Simulation summary

compound, symmetry, system, method, remark, result, expt.
Co5Al4Ge, P4/mmm, -, PBEsol+DMFT, -, largest lasting magnetic moment of any d shell in the paramagnetic regime 0.293 μB; largest instantaneous d-shell magnetic moment 1.341 μB; ratio of the quasiparticle effective mass to the band mass 1.482, -
Pb₂HgZnSe₄, "Pmmm, no. 47", -, DFT (PBEsol), -, V/N 24.7 A^3/atom, -
anatase TiO2, I41/amd, +2% biaxial strain in the (001) plane, Buckingham (force field), -, V/N 11.6 A^3/atom, unstrained TiO2 (I41/amd): volume 12.01 Å³/atom (diffraction)
CsInMo₂O₈, "P-3m1, no. 164", uniaxial strain ∥ [11-20]: -1.2%, r2SCAN meta-GGA, doubtful, me* 2.56 m_0, -
CrP₂Se₆, "R3, no. 146", -, r2SCAN+rVV10, -, average DOS within approximately ±0.2 eV of the Fermi level 0.476 states/eV per atom; DOS spin polarization near EF 87.87 %; maximum site-projected spin moment 2.942 μB, -
Zn4AlGaO7, P63/mmc, -1.5% biaxial strain in the (0001) plane, DFT (PBEsol), -, V/N 10.8 A^3/atom, -
Pt₃Tl₇, "Im-3m, no. 229", in the unit cell of Pt₃In₇, r2SCAN meta-GGA, doubtful, average DOS within approximately ±0.4 eV of the Fermi level 0.281 states/eV per atom, -
ordered Cs₀.₅K₁.₅S, "P-4m2, no. 115", in the unit cell of CsRb₃S₂, HSE06 hybrid DFT, -, theoretical energy gap 2.70 eV, -
In₂VF₆, "C2/m, no. 12", alternating spin-up and spin-down (001) planes, DFT (PBEsol), -, V/N 16.3 A^3/atom, -
ordered Ga₀.₆₂₅Al₀.₃₇₅As, "Cm, no. 8", -, PBE0@PBE, -, theoretical energy gap 2.22 eV, -
Cu₂CdSiSe₂Te₂, "Fmm2, no. 42", -2.25% equibiaxial strain in (100), r2SCAN50, -, theoretical energy gap 3.50 eV, -
HfNb₃C₂P₂, "P3m1, no. 156", -, r2SCAN meta-GGA, -, mass density 8.073 g/cm³; average nearest-neighbor distance 2.329 Å; lattice parameter a 3.325 Å; lattice parameter c 11.67 Å; mean distance d_avg of the 3 nearest atoms from the Hf site 2.271 Å, -